Calculated properties

Formula & Space group & Case & Theory & Remark & Result & lab value \\
\hline
cuprite (Cu$_{2}$O) & - & - & rigid-ion Morse (force field) & - & elastic stiffness coefficient c$_{11}$ 105.8 GPa; elastic stiffness coefficient c$_{12}$ 114.0 GPa; elastic stiffness coefficient c$_{44}$ 19.63 GPa & C11 = 116.5 GPa (pulse-echo), C12 = 105 GPa, C44 = 10.9 GPa (cubic) \\
BaAu$_{4}$As$_{2}$ & #166 & - & PBE & - & density of states within about 0.2 eV of the Fermi energy 0.246 states/eV per atom & - \\
stannite-type Cu$_{2}$CdSiTe$_{4}$ & - & ε = +2.4% along [110], all other strain components zero & PBE & - & calculated E$_{g}$ (direct) 0.289 eV & - \\
Ge2TiSbTe5 & P3m1 & -2% uniaxial strain along [11-20] & rev-vdW-DF2 & doubtful & density of states within about 0.2 eV of the Fermi energy 0.409 states/eV per atom; spin polarization P close to the Fermi level 68.00 % & - \\
Mo$_{4}$S$_{3}$Se$_{2}$Te$_{3}$ & #6 & +3% equibiaxial strain in (001) & PBE+D3(BJ) & doubtful & m$_{e}$* 0.61 mₑ & - \\
Ru2PtCuAl & I4mm & - & PBE & - & atomic volume 13.7 A^3/atom & - \\
Bi$_{2}$Te$_{2}$S & - & two-dimensional crystal, uniaxial strain of +2.4% parallel to the shortest primitive vector & PET-OMat-S (machine-learned potential) & - & lowest optical phonon frequency at Γ (imaginary shown as negative) 32.99 cm⁻¹ & - \\
smithsonite (ZnCO3) & R-3c & -1.5% biaxial strain in the (10-10) plane & PBE & - & c-axis lattice parameter 15.02 Å; density 4.346 g/cm^3; avg. NN distance r$_{NN}$ 1.456 Å; shortest center-to-vertex distance in the Zn coordination polyhedron 2.103 Å; maximum first-shell bond length around zinc 2.151 Å; strain component in the direction normal to (10$\bar{1}$0) 1.162 % & unstrained ZnCO3 (R-3c): density = 4440 kg/m³, or 4.44 g/cm³; unstrained ZnCO3 (smithsonite, R-3c): a = 4.653, c = 15.026 Å \\
FeCoPtNi & Pmmm & -1.5% uniaxial strain along [010] & PBEsol & - & density of states within about 0.2 eV of the Fermi energy 0.730 states/eV per atom; spin polarization P close to the Fermi level -40.79 %; largest on-site spin moment 2.825 Bohr magnetons; strain energy 1.566 meV/atom; uniaxial stress (+ tensile, − compressive) -2.611 GPa & - \\
2H-SiC & P63mc & +0.75% biaxial strain in the (10-10) plane & CHGNet 0.3.0 (machine-learned potential) & - & strain energy 0.914 meV/atom; ⟨σ$_{∥}$⟩ (tension positive) 1.925 GPa & - \\
MnPtCo$_{2}$Ni$_{4}$ & #25 & - & PBEsol & - & formation energy per atom -0.02 eV per atom & - \\
alpha-Li$_{2}$O & - & pressure: 4.5 GPa & SevenNet-0 (machine-learned potential) & - & atomic volume 8.0 A^3/atom & Li2O (Fm-3m) at ambient pressure: volume = 8.18 Å³/atom (diffraction) \\
PbSi$_{4}$C$_{5}$ & #160 & - & mBJ & - & m$_{e}$* 0.36 mₑ & - \\
Ba$_{2}$ZrTiO$_{6}$ & #99 & (001) biaxial strain, ε$_{∥}$ = -3.6%, ε$_{⊥}$ = 0 & rigid-ion Morse (force field) & doubtful & strain energy 52.46 meV/atom; ⟨σ$_{∥}$⟩ (tension positive) -18.79 GPa & - \\
KAlHf2O6 & Fm-3m & - & MACE-MPA-0 (machine-learned potential) & - & formation energy per atom -2.53 eV per atom & - \\
Ta3WMo2 & Amm2 & - & PBE & - & density of states within about 0.2 eV of the Fermi energy 0.690 states/eV per atom & - \\